Experimentally, LaScO3 (Pnma) has a band gap of 6.0 eV (onset of optical conductivity). LaScO3 in R3c was studied in revTPSS, where its calculated E_gap equals 4.26 eV.
the Cu8Sn(001) surface in I4/mmm (5.6 Å thick layer) was studied in HSE, where its N(E) within ~0.2 eV of EF equals 0.259 states/eV per atom.
Within r²SCAN, the (100) surface of Mg2B in C2/m (10.8 Å film) is found to have an electron work function of 3.55 eV.
Within r²SCAN, the KGaH2(001) surface in Cmcm (13.5 Å thick layer) is found to have a calculated smallest direct gap of 0.486 eV.
the ordered Ba0.5Sr1.5Zn(110) surface in P4mm (8.3 Å thick layer) was studied in HSE, where its calculated E_gap equals 0.00 eV.
Within LDA, MoMnFeGa in F-43m is found to have a N(E) within ~0.4 eV of EF of 0.644 states/eV per atom.
Cu21SiGe2 in Immm was studied in GGA-PBEsol, where its K0 equals 163 GPa.
the W2Mo(001) surface in I4/mmm (9.4 Å thick layer) was studied in r2SCAN+SOC, where its electron work function equals 4.12 eV.
In experiments on ZrSiO4 (zircon, I41/amd), the formation enthalpy is -2031.5 kJ/mol (298 K). Within HSE, ZrSiO4 in Pmn21 is found to have a formation energy from the elements of -2.89 eV/atom.
the Ta3Mo8(100) surface in C2/m (11.3 Å thick layer) was studied in HSE, where its electron work function equals 3.51 eV.
Within r2SCAN+SOC, Cd_Zn (site 2 of 3) in ScHf2Zn9 in C2/m (substitution level 1/27) (remark: doubtful: it includes the strain energy of another functional's geometry) is found to have an energy of substitution of 0.51 eV.
Hf2TaGe6 in C222 was studied in HISS, where its N(E) within ~0.4 eV of EF equals 0.230 states/eV per atom.